DFT results

tetragonal zircon bismuth vanadium tetraoxide, at p = 12 GPa | HSE | calculated band gap 3.13 eV
rhombohedral Li₂TaNbO₆ in #148 | HSE06@PBE | calculated band gap 4.72 eV
Cu8SbAs3 in Amm2, -0.5% biaxial strain in the (010) plane | GGA-PBEsol | calculated band gap 0.00 eV
Ti2CS in P63/mmc | r²SCAN | calculated band gap 0.00 eV [observed: band gap 0 eV (MAX phase, a metal, no gap)]
galena (PbS) in Fm-3m | PBE0 | calculated band gap 1.45 eV [observed: band gap 0.41 eV (powder, diffuse reflectance)]
NiAs-type nickel bismuthide, uniaxial strain ∥ [0001]: +1% | optB88-vdW | calculated band gap 0.00 eV [observed: unstrained NiBi (B8_1, P63/mmc): band gap 0 eV (a metal, no gap)]
B1 sodium bromide | GGA-PBEsol | calculated band gap 4.08 eV [observed: band gap 7.1 eV]
trigonal barium metaantimonate (BaSb₂O₆) in #162, -3.6% isotropic strain within the (112̄0) plane | HSE06@PBE | calculated band gap 4.71 eV
orthorhombic GaB₃N₃Sb in #25 | optB88-vdW | calculated band gap 0.00 eV
tetragonal SnSi₄Ge₅ in #82, uniaxial strain ∥ [001]: +0.5% | r²SCAN | calculated band gap 0.75 eV
trigonal Mo₄SSeTe₆ in #156, +1% isotropic strain within the (101̄0) plane | HSE06@PBE (remark: doubtful: the step to a band edge, which was taken from another method's bands, may not hold here) | calculated band gap 0.51 eV
trigonal Cd₃SSeTe in #156, +3% isotropic strain within the (0001) plane | SCAN (remark: doubtful: the cell may not be fully relaxed) | calculated band gap 0.43 eV
HfSn3O8 in C2/m, on the lattice of HfTi3O8 | HSE03 | calculated band gap 4.65 eV
monoclinic Ga₂Al₄As₃Sb₃ in #8, +1.5% isotropic strain within the (100) plane | HSE06@PBE | calculated band gap 0.97 eV
rhombohedral SnMgSTe in #160, -1% isotropic strain within the (0001) plane | rev-vdW-DF2 (remark: doubtful: the gap is so narrow that the bands may be crossed or inverted) | calculated band gap 0.11 eV
CdV2O6 in Fm-3m, at 5 GPa | GGA-PBE (remark: doubtful: the gap is so narrow that the bands may be crossed or inverted) | calculated band gap 0.06 eV
cubic double perovskite Cs₂InSbBr₆, (111) biaxial strain, ε∥ = -3%, ε⊥ = 0 | GGA-PBEsol | calculated band gap 0.00 eV
orthorhombic PbSiGe₂ in #25 | rSCAN | calculated band gap 0.00 eV
monoclinic TaW₂N₃ in #8, in the unit cell of TaNb₂N₃ | r²SCAN | calculated band gap 0.00 eV
trigonal SnBrI in #156, in the unit cell of PbBrI | SCAN | calculated band gap 2.12 eV
rhombohedral In₂Ga₂AsBi₃ in #160 | LAK | calculated band gap 0.00 eV
cubic Na₂PdI₆ in #225 | B3LYP | calculated band gap 0.00 eV
tetragonal CdZnS₂ in #115, in the unit cell of CdZnSe₂ | PBE+D4+SOC | calculated band gap 1.04 eV
tetragonal In₄GaAs₂Sb₃ in #119 | HSE | calculated band gap 0.00 eV